{"compound": "InAlP2", "space_group": "P-4m2", "system": "+2.4% biaxial strain in the (100) plane, other dimensions held", "method": "PBEsol", "direction-averaged hole mass mh (harmonic mean) [m_0]": 0.224, "E(ε) − E(0) [meV/atom]": 14.10, "direction-averaged in-plane stress σip (positive for tension) [GPa]": 3.944}
{"compound": "rock-salt AgCl", "system": "under 2 GPa", "experiment": "AgCl (Fm-3m) at ambient pressure: Young's modulus = 20 GPa, C11 = 60.1 GPa (single crystal, 293 K, ultrasonic), C12 = 36.2 GPa (single crystal, 293 K, ultrasonic); AgCl (rocksalt, Fm-3m) at ambient pressure: shear modulus = 8.1 GPa", "method": "PBEsol", "direction-averaged hole mass mh (harmonic mean) [m_0]": 0.604, "G_VRH [GPa]": 7.87, "polycrystalline Young's modulus (Hill) [GPa]": 22.74, "C11 [GPa]": 96.99, "C12 [GPa]": 52.38}
{"compound": "Mg2SiGeO6", "space_group": "R3, No. 146", "method": "LDA", "direction-averaged hole mass mh (harmonic mean) [m_0]": 2.135}
{"compound": "SnCsP", "space_group": "P4/nmm, No. 129", "method": "r2SCAN+D3(BJ)", "direction-averaged hole mass mh (harmonic mean) [m_0]": 1.109}
{"compound": "MgO", "space_group": "Fm-3m, No. 225", "system": "uniaxially strained by +0.8% along [001]", "method": "PBEsol", "direction-averaged hole mass mh (harmonic mean) [m_0]": 0.838, "E(ε) − E(0) [meV/atom]": 0.416, "uniaxial stress (+ tensile, − compressive) [GPa]": 1.953}
{"compound": "PdK2C2", "space_group": "P-3m1, No. 164", "system": "uniaxially strained by +1.5% along [0001]", "method": "PBE", "remark": "doubtful", "direction-averaged hole mass mh (harmonic mean) [m_0]": 0.786}
{"compound": "2H-SnS2", "system": "under biaxial strain of -1% in the (0001) plane", "method": "PBE+D3", "direction-averaged hole mass mh (harmonic mean) [m_0]": 0.595, "E(ε) − E(0) [meV/atom]": 2.186, "direction-averaged in-plane stress σip (positive for tension) [GPa]": -1.520}
{"compound": "BaCO3", "space_group": "R3m, No. 160", "system": "uniaxially strained by +1.5% along [0001]", "method": "PBE", "remark": "doubtful", "direction-averaged hole mass mh (harmonic mean) [m_0]": 2.422}
{"compound": "rock-salt SrTe", "system": "under 1 GPa", "method": "MS2", "direction-averaged hole mass mh (harmonic mean) [m_0]": 0.381}
{"compound": "perovskite ZnKF3", "method": "PBEsol", "remark": "doubtful", "direction-averaged hole mass mh (harmonic mean) [m_0]": 1.137}
{"compound": "rhombohedral NaN3", "system": "under 10 GPa", "method": "PBEsol", "direction-averaged hole mass mh (harmonic mean) [m_0]": 1.726}
{"compound": "LuBSe3", "space_group": "R-3c, No. 167", "method": "PBEsol", "direction-averaged hole mass mh (harmonic mean) [m_0]": 0.446, "G_VRH [GPa]": 24.28, "polycrystalline Young's modulus (Hill) [GPa]": 64.25, "C11 [GPa]": 111.5, "C12 [GPa]": 54.85}
{"compound": "half-Heusler CoTiSb", "system": "under biaxial strain of +1.2% in the (001) plane", "experiment": "unstrained CoTiSb (half-Heusler C1b, F-43m): hole mass = 1.9 m_e (single crystal, heavy holes, ARPES)", "method": "PBEsol", "direction-averaged hole mass mh (harmonic mean) [m_0]": 0.757, "E(ε) − E(0) [meV/atom]": 4.320, "direction-averaged in-plane stress σip (positive for tension) [GPa]": 3.656}
{"compound": "SrGaSiH", "space_group": "P3m1", "system": "-1% biaxial strain in the (0001) plane", "method": "PBE+D3(BJ)", "direction-averaged hole mass mh (harmonic mean) [m_0]": 0.560}
{"compound": "InGa2PAs2", "space_group": "I-4m2", "method": "LDA", "direction-averaged hole mass mh (harmonic mean) [m_0]": 0.063}
{"compound": "c-BN", "system": "under biaxial strain of +3% in the (110) plane", "method": "PBE+D3", "direction-averaged hole mass mh (harmonic mean) [m_0]": 0.550, "E(ε) − E(0) [meV/atom]": 31.01, "direction-averaged in-plane stress σip (positive for tension) [GPa]": 26.91}
{"compound": "zinc-blende InP", "space_group": "F-43m", "system": "+3% uniaxial strain along [001]", "experiment": "unstrained InP (F-43m): shear modulus = 33 GPa, Young's modulus = 95 GPa (polycrystal); unstrained InP (sphalerite, F-43m): hole mass = 0.4 m_e", "method": "PBEsol", "direction-averaged hole mass mh (harmonic mean) [m_0]": 0.093, "G_VRH [GPa]": 32.03, "polycrystalline Young's modulus (Hill) [GPa]": 82.38, "E(ε) − E(0) [meV/atom]": 4.056, "uniaxial stress (+ tensile, − compressive) [GPa]": 1.800}
{"compound": "rock-salt SrS", "method": "optB88-vdW", "direction-averaged hole mass mh (harmonic mean) [m_0]": 0.522}
{"compound": "zinc-blende AlAs", "system": "under 0.5 GPa", "method": "revPBE", "direction-averaged hole mass mh (harmonic mean) [m_0]": 0.243}
{"compound": "antifluorite Na2Se", "space_group": "Fm-3m, No. 225", "method": "PBE", "remark": "doubtful", "direction-averaged hole mass mh (harmonic mean) [m_0]": 0.766}
{"compound": "wurtzite ZnO", "space_group": "P63mc", "system": "+3.6% biaxial strain in the (0001) plane", "experiment": "unstrained ZnO (wurtzite, P63mc): hole mass = 0.59 m_e (single value)", "method": "WC", "direction-averaged hole mass mh (harmonic mean) [m_0]": 0.384, "E(ε) − E(0) [meV/atom]": 17.80, "direction-averaged in-plane stress σip (positive for tension) [GPa]": 6.379}
{"compound": "CsO3Cl", "space_group": "R3m, No. 160", "method": "WC", "direction-averaged hole mass mh (harmonic mean) [m_0]": 2.574}
{"compound": "cubic BiK3", "system": "under 0.5 GPa", "method": "GLLB-SC", "direction-averaged hole mass mh (harmonic mean) [m_0]": 0.611}
{"compound": "Sc2GaN3", "space_group": "I4/mmm", "system": "-4.5% uniaxial strain along [001], other dimensions held", "method": "PBEsol", "remark": "doubtful: the gap is so narrow that the bands may be inverted", "direction-averaged hole mass mh (harmonic mean) [m_0]": 0.364}
{"compound": "Rb2SiF6", "space_group": "Fm-3m, No. 225", "system": "at the lattice parameters of K2SiF6", "method": "PBE", "remark": "doubtful", "direction-averaged hole mass mh (harmonic mean) [m_0]": 7.241}
{"compound": "rock-salt LiCl", "space_group": "Fm-3m", "method": "r²SCAN", "remark": "doubtful", "direction-averaged hole mass mh (harmonic mean) [m_0]": 1.170}
{"compound": "ZrO2", "space_group": "P42/nmc", "system": "+1% uniaxial strain along [110]", "method": "PBE", "remark": "doubtful", "direction-averaged hole mass mh (harmonic mean) [m_0]": 1.436}
{"compound": "Li3Sb", "space_group": "Fm-3m, No. 225", "system": "under +5.4% shear between [001] and [110]", "method": "PBEsol+D3", "direction-averaged hole mass mh (harmonic mean) [m_0]": 0.268}
{"compound": "ZnK4As2", "space_group": "R-3m, No. 166", "method": "TASK", "remark": "doubtful", "direction-averaged hole mass mh (harmonic mean) [m_0]": 3.356}
{"compound": "AlGaO3", "space_group": "R3m, No. 160", "system": "under biaxial strain of +0.5% in the (0001) plane", "method": "PBE+D3(BJ)", "direction-averaged hole mass mh (harmonic mean) [m_0]": 0.787, "G_VRH [GPa]": 43.58, "polycrystalline Young's modulus (Hill) [GPa]": 114.8, "C11 [GPa]": 282.4, "C12 [GPa]": 160.5}
{"compound": "Cs4ICl3", "space_group": "Im-3m", "method": "LDA", "direction-averaged hole mass mh (harmonic mean) [m_0]": 0.714, "G_VRH [GPa]": 12.27, "polycrystalline Young's modulus (Hill) [GPa]": 30.89, "ω_max(Γ) of the simulation cell [cm-1]": 115.4, "ΔH_mix relative to CsCl (Pm-3m) and CsI (Pm-3m) [meV/atom]": 47.28, "VRH Poisson's ratio": 0.259}
{"compound": "3C-SiC", "space_group": "F-43m, No. 216", "system": "uniaxially strained by +1% along [110]", "experiment": "unstrained SiC (3C, F-43m): hole mass = 0.45 m_e", "method": "PBE+D3", "remark": "doubtful", "direction-averaged hole mass mh (harmonic mean) [m_0]": 0.494, "E(ε) − E(0) [meV/atom]": 1.430, "uniaxial stress (+ tensile, − compressive) [GPa]": 4.409}